With SevenNet-0 (machine-learned potential), we obtain for Y₂Zr₂Ag (I4/mmm, #139) (remark: doubtful: it relaxed to a cell whose proportions differ from the given one's by over 8%) a polycrystalline shear modulus in the Voigt-Reuss-Hill approximation of 8.95 GPa, an E_VRH of 25.45 GPa, a c11 of 83.20 GPa, a c12 of 58.23 GPa, a c13 of 57.40 GPa and a c33 of 51.19 GPa.

With HSE03, we obtain for CuGaSn (F4̄3m, #216) a density of electronic states g(E) within roughly 0.2 eV on either side of the Fermi level of 0.313 states/eV per atom and a Fermi velocity averaged over the Fermi surface of 13.32 10⁵ m/s.

With DFT-PBEsol, we obtain for InB₂AlN₄ (I4̄, #82) a c13 of 193.3 GPa, a c33 of 286.4 GPa, a c44 of 204.0 GPa, a ν_VRH of 0.252, a hardness (Vickers, empirical estimate) of 22.29 GPa and a longitudinal acoustic velocity (polycrystalline average) of 9.245 km s⁻¹.

With BLYP, we obtain for TiNb₂ (Fd3̄m, #227) a density of electronic states g(E) within roughly 0.2 eV on either side of the Fermi level of 2.233 states/eV per atom.

With Stillinger-Weber (force field), we obtain for ZnHg₃S₄ (Amm2, #38) a lowest zone-centre optic mode frequency (negative when imaginary) of 25.30 cm⁻¹.

With DFT-r2SCAN, we obtain for C (Fd-3m) (+2.4% uniaxial strain along [111]) a volume per atom of 6 Å³/atom. As measured, unstrained C (Fd-3m) has a volume of 5.67 Å³/atom (323 K, diffraction).

Calculations on GaAl₃P₂Sb₂ (P4̄m2, #115) with DFT-PBEsol yield a heat of formation of -0.3 eV atom⁻¹.

With DFT-r2SCAN, we obtain for MgNiCuZn (F4̄3m, #216) (at 7.5 GPa) a lowest zone-centre optic mode frequency (negative when imaginary) of 162.6 cm⁻¹.